{"compound": "LuTaO4", "space_group": "I41/amd", "method": "PBE", "magnetic moment [μ_B/atom]": 0.00}
{"compound": "AlB2", "space_group": "P6/mmm", "method": "r2SCAN", "magnetic moment [μ_B/atom]": 0.00}
{"compound": "CdHg4Pb2F10", "space_group": "I4/mmm", "method": "r2SCAN", "magnetic moment [μ_B/atom]": 0.00}
{"compound": "KLiMnTe2", "space_group": "I-4m2", "method": "r2SCAN", "magnetic moment [μ_B/atom]": 0.00}
{"compound": "Bi3GdO6", "space_group": "P2/c", "method": "r2SCAN+rVV10", "density [g/cm³]": 8.50, "crystal binding energy relative to isolated atoms [eV per atom]": 4.84}
{"compound": "CsAsO3", "space_group": "Pbcm", "method": "r2SCAN", "magnetic moment [μ_B/atom]": 0.00}
{"compound": "CsCl-type InTm", "method": "r2SCAN", "ΔEf [eV per atom]": -0.55}
{"compound": "Au6SeS3", "space_group": "P1", "method": "r2SCAN+D4", "density [g/cm³]": 9.10, "ΔE vs. competing phases [meV/atom]": 40}
{"compound": "TaFeMn2O6", "space_group": "R-3", "method": "r2SCAN", "magnetic moment [μ_B/atom]": 0.00}
{"compound": "YEr2O4I", "space_group": "Cmcm", "method": "PBE", "average volume per atom [Å3/atom]": 17.7}
{"compound": "FeK3O3", "space_group": "C2/m", "method": "r2SCAN", "magnetic moment [μ_B/atom]": 0.00}
{"compound": "WTaTl2O6", "space_group": "Imma", "method": "r2SCAN+U", "density [g/cm³]": 9.67, "DOS(EF) [per eV per atom]": 0.108}
{"compound": "L10 martensite GaFeNi2", "system": "double counting: fixed, kelvin: 600", "method": "PBEsol+DMFT at 600 K with a fixed double counting", "relative DMFT spectral weight of the magnetic ions at the poorer gap edge (taken as 0 for no gap or a gap set by a wide band) [%]": 0.0}
{"compound": "Mn2ThB2", "space_group": "Fddd", "method": "r2SCAN", "ΔEf [eV per atom]": -0.22}
{"compound": "Rh3Gd5", "space_group": "P6_3/mcm", "method": "r2SCAN", "magnetic moment [μ_B/atom]": 4.62}
{"compound": "AgCoS2", "space_group": "R-3m", "method": "r2SCAN+rVV10", "ΔEf [eV per atom]": -0.41}
{"compound": "MoKSe2", "space_group": "Fd-3m", "method": "PBE", "ΔEf [eV per atom]": -0.53}
{"compound": "MnBr2", "space_group": "Pnnm", "method": "r2SCAN+U+rVV10", "largest local moment [μB]": 4.54, "magnetization [T]": 0.00, "E(lowest non-FM order) − E(FM) [meV per magnetic atom]": -28.4, "observed": "MnBr2 (CdI2 type, P-3m1): ordered moment = 5 μB (for Mn)"}
{"compound": "YFeNi4", "space_group": "P-6m2", "method": "r2SCAN", "largest local moment [μB]": 2.96, "magnetization [T]": 0.63, "absolute spin polarisation at the Fermi level [%]": 54, "E(lowest non-FM order) − E(FM) [meV per magnetic atom]": 42, "observed": "YFeNi4 (P6/mmm): saturation moment per atom = 0.597 μB"}
{"compound": "InBF4", "space_group": "I4_1/a", "method": "PBE", "density [g/cm³]": 3.39, "ΔE vs. competing phases [meV/atom]": 9, "crystal binding energy relative to isolated atoms [eV per atom]": 4.75}
{"compound": "Sn4MnTc", "space_group": "I422", "method": "r2SCAN", "density [g/cm³]": 8.61, "crystal binding energy relative to isolated atoms [eV per atom]": 3.78, "DOS(EF) [per eV per atom]": 0.363}
{"compound": "Ni3V2O8", "space_group": "R-3m", "method": "r2SCAN+U", "average volume per atom [Å3/atom]": 10.7, "observed": "Ni3V2O8 (Cmce): volume = 10.65 Å³/atom (diffraction)"}
{"compound": "cubic Rb2Se", "method": "r2SCANh", "average volume per atom [Å3/atom]": 43.4, "observed": "volume = 42.97 Å³/atom (diffraction)"}
{"compound": "double perovskite CuCs2SbBr6", "method": "HSEsol", "average volume per atom [Å3/atom]": 31.8}
{"compound": "TaZrYO6", "space_group": "C2/c", "method": "r2SCAN", "theoretical electronic band gap [eV]": 3.92}
{"compound": "Cr2NiS2Cl4", "space_group": "C2/m", "method": "r2SCAN+rVV10", "density [g/cm³]": 3.41, "ΔE vs. competing phases [meV/atom]": 63, "crystal binding energy relative to isolated atoms [eV per atom]": 3.83}
{"compound": "FeMoBr6", "space_group": "Cc", "method": "r2SCAN+rVV10", "magnetic moment [μ_B/atom]": 0.25}
{"compound": "Pb3Bi2Si3O12", "space_group": "P21", "method": "r2SCAN", "density [g/cm³]": 7.30, "ΔE vs. competing phases [meV/atom]": 10}
{"compound": "CrVO4-type InPO4", "space_group": "Cmcm", "method": "r2SCAN+U", "ΔEf [eV per atom]": -2.35}
{"compound": "CaKI3", "space_group": "Cmcm", "method": "r2SCAN+rVV10", "average volume per atom [Å3/atom]": 39.4}
{"compound": "AlMn2NaO6", "space_group": "C2/m", "method": "r2SCAN+rVV10, from the elastic constants", "longitudinal elastic wave velocity of the polycrystalline aggregate [km/s]": 6.30, "transverse elastic wave velocity vt of the polycrystalline material [km/s]": 3.66, "ΘD (elastic) [K]": 449}
{"compound": "AlZnLu", "space_group": "R-3m", "method": "r2SCAN", "density [g/cm³]": 8.03, "ΔE vs. competing phases [meV/atom]": 22, "crystal binding energy relative to isolated atoms [eV per atom]": 3.59, "DOS(EF) [per eV per atom]": 0.62}